Calculated properties

Calculations on orthorhombic VCaO3 (space group Pnma) with PBE+U yield a magnetic moment of 0.00 μB per atom. With PBE, we obtain for CrZrGe2 (space group Immm) a formation energy of -0.46 eV per atom. With MACE-MPA-0 (machine-learned potential), we obtain for NiFe3B4 (space group Imm2) (remark: without LO-TO splitting) a highest zone-center phonon of 708 cm⁻¹. Calculations on TiSn3S8 (space group Pm) with PBE+D3(BJ) yield a formation energy of -0.70 eV per atom. With PBE, we obtain for epsilon-InAu3 a density of states within about 0.2 eV of the Fermi level of 0.312 states/eV per atom. Calculations on Fe2Pt2PdNi (space group Cm) (+2.4% uniaxial strain along [100]) with PET-OMat-S (machine-learned potential) yield a volume of 13.2 Å³ per atom. Calculations on VLiSe2 (space group R-3m) with PET-OMat-S (machine-learned potential) yield a formation energy of -0.88 eV per atom. Calculations on AlPtMo6 (space group Pm-3) (+1.6% biaxial strain in the (110) plane) with PET-OMat-S (machine-learned potential) yield a volume of 15.8 Å³ per atom. With PW91, we obtain for HfTiSi2 (space group Pmmm) a density of states within about 0.2 eV of the Fermi level of 0.520 states/eV per atom and a mean Fermi velocity of 4.456 10⁵ m/s. Calculations on hunchunite (PbAu2) with PET-MAD-S 1.6 (machine-learned potential) yield a shear modulus (Hill average) of 12.24 GPa, a Young's modulus (Hill average) of 35.09 GPa, an elastic constant C11 of 99.20 GPa, an elastic constant C12 of 82.28 GPa, an elastic constant C44 of 15.68 GPa and a Poisson's ratio (Hill average) of 0.433. With r2SCAN, we obtain for Ti2TaBa3O9 (space group P4/mmm) (+2.25% shear strain between [100] and [001]) a mean distance to the nearest neighbour of 2.149 Å, a shortest distance from Ba to its first shell of neighbours of 2.739 Å and a longest distance from Ba to its first shell of neighbours of 2.998 Å. With MACE-MPA-0 (machine-learned potential), we obtain for AlNi2Sb (space group P4mm) a volume of 15.0 Å³ per atom. With PBE, we obtain for MgCu2-type V2Zr a lattice constant a of 7.358 Å, a density of 6.440 g/cm³ and a mean distance to the nearest neighbour of 2.751 Å. In the lab, it shows a = 7.44 Å (C15, X-ray diffraction) and a density of 6.4 g/cm³. With MACE-MPA-0 (machine-learned potential), we obtain for AlY2ScO6 (space group R3) an elastic constant C44 of 74.94 GPa, a Poisson's ratio (Hill average) of 0.307, a longitudinal speed of sound in a polycrystal of 7.492 km/s, a transverse speed of sound in a polycrystal of 3.954 km/s and an elastic Debye temperature of 568.4 K. Calculations on Nb2TiN3 (space group C2/m) with PBEsol (remark: without LO-TO splitting) yield a highest zone-center phonon of 617 cm⁻¹. With PBEsol, we obtain for Cd2SrSb2 (space group P-3m1) a volume of 29.7 Å³ per atom. Experimentally, it has a volume of 30.04 Å³/atom (diffraction). With LDA, we obtain for hcp Nb (space group P63/mmc) (remark: without LO-TO splitting) a highest zone-center phonon of 247 cm⁻¹. Calculations on Cs2Pb2Cl3Br3 (space group Cm) with MACE-MPA-0 (machine-learned potential) yield a volume of 41.1 Å³ per atom. With GFN1-xTB (tight binding), we obtain for ZB GaAs (+1% uniaxial strain along [110]) a volume of 24.2 Å³ per atom. As measured, unstrained GaAs (F-43m) has a volume of 22.59 Å³/atom (diffraction). With PBE+D3, we obtain for GaInS2 (space group P-6m2) a theoretical band gap of 1.04 eV. With MACE-MPA-0 (machine-learned potential), we obtain for LuYTa2O8 (space group C2) (remark: without LO-TO splitting) a highest zone-center phonon of 789 cm⁻¹. With LDA, we obtain for FeMnTi2 (space group P4/mmm) (+2.25% biaxial strain in the (001) plane) a density of states within about 0.2 eV of the Fermi level of 0.701 states/eV per atom, a mean Fermi velocity of 3.504 10⁵ m/s, a spin polarisation near the Fermi level of -36.02 % and a largest spin moment on one atom of 0.635 μB. With B3LYP, we obtain for Zr3La2Na2O10 (space group I4/mmm) (on the lattice of Na2La2Ti3O10) a theoretical band gap of 5.10 eV. With LDA, we obtain for NbTi2N3 (space group I4/mmm) (+1.5% biaxial strain in the (001) plane) a density of states within about 0.2 eV of the Fermi level of 0.431 states/eV per atom, an energy relative to the unstrained cell of 9.800 meV/atom and a mean in-plane stress, positive in tension of 10.78 GPa. With HSE06, we obtain for an atomically thin sheet of SnPbO2 (+2% uniaxial strain in its plane, at right angles to a shortest lattice vector) an electron affinity of 1.93 eV. Calculations on Mg4As2S (space group P-6m2) (P-6m2 order with 50% unlike pairs) with PBE yield a density of states within about 0.4 eV of the Fermi level of 0.247 states/eV per atom and an energy relative to the P-6m2 order with 100% unlike pairs of 106.8 meV/atom. With HSE06@PBE, we obtain for Na2HCl (space group R-3m) (+2% biaxial strain in the (0001) plane) a theoretical smallest direct gap of 5.057 eV. Calculations on BiCuSCl2 (space group Cmcm) with PBE (remark: without LO-TO splitting) yield a highest zone-center phonon of 310 cm⁻¹. With PET-MAD-S 1.6+D3(BJ) (machine-learned potential), we obtain for Al2BiScO6 (space group R3) (-0.8% uniaxial strain along [1-100]) a volume of 10.2 Å³ per atom. With r2SCAN, we obtain for an atomically thin sheet of MnCdCl4 (+1.2% biaxial strain in its plane) an electron affinity of 3.82 eV. With LDA, we obtain for GeSiO4 (space group Cmmm) (+1.6% biaxial strain in the (001) plane) a volume of 8.7 Å³ per atom. Calculations on MoV3Se8 (space group C2/m) (-2.4% biaxial strain in the (001) plane) with PET-OMat-S (machine-learned potential) yield an energy relative to the unstrained cell of 10.68 meV/atom and a mean in-plane stress, positive in tension of -3.696 GPa.